DFT results

HSE06 predicts that Li5HF4 (R-3m) (biaxially strained by +1.5% in the (0001) plane) has an average volume per atom of 8.3 Å^3/atom.
SevenNet-0 (machine-learned potential) predicts that Co5Y2P2 (P4/mmm) (biaxially strained by +1.5% in the (001) plane) has an average volume per atom of 14.3 Å^3/atom.
BLYP+U predicts that HoSb2O4Cl (P4/mmm) has an average volume per atom of 17.1 Å^3/atom.
PBEsol predicts that Pb7SnIr2 (Cm) (biaxially strained by +1% in the (001) plane) has an average volume per atom of 25.9 Å^3/atom.
rev-vdW-DF2 gives OsC4O4 (Ibam) an average volume per atom of 15.5 Å^3/atom. As measured, OsC4O4 (P21/c) has a volume of 15.84 Å³/atom (diffraction).
SevenNet-0 (machine-learned potential) predicts that BiAlF6 (R-3) has an average volume per atom of 15.8 Å^3/atom.
OFR2 predicts that Ruddlesden-Popper ZrBa2O4 (I4/mmm) has an average volume per atom of 16.6 Å^3/atom. Measurements on ZrBa2O4 (I4/mmm) find a volume of 17.16 Å³/atom (diffraction).
HSE06 predicts that GaLiS2 (I-42d) has an average volume per atom of 20.0 Å^3/atom. Measurements on GaLiS2 (Pna21) find a volume of 20.01 Å³/atom (diffraction).
HSE12s gives Al2Ir (Fm-3m) an average volume per atom of 16.5 Å^3/atom.
PET-OMat-S (machine-learned potential) predicts that Fe3Pd2Ni (Imma) (+0.8% biaxial strain in the (001) plane) has an average volume per atom of 13.0 Å^3/atom.
PBEsol predicts that FeCaF5 (Immm) (remark: doubtful: it relaxed to a cell whose proportions differ from the given one's by over 8%) has an average volume per atom of 14.8 Å^3/atom. When FeCaF5 (P21/c) is measured, the volume is 14.11 Å³/atom (diffraction).
r2SCAN+rVV10 predicts that CrF6 (R-3) (P = 6 GPa) has an average volume per atom of 10.1 Å^3/atom.
r2SCAN predicts that LaKAs (Imm2) has an average volume per atom of 31.5 Å^3/atom.
r2SCAN predicts that WTiB2 (Amm2) has an average volume per atom of 10.3 Å^3/atom.
r2SCAN gives ordered Mg0.25Cd0.25Hg0.5Te (Pmm2) an average volume per atom of 35.0 Å^3/atom.
r2SCAN+rVV10 gives Ti7Ni6 (R-3m) (+0.75% biaxial strain in the (0001) plane) an average volume per atom of 13.5 Å^3/atom.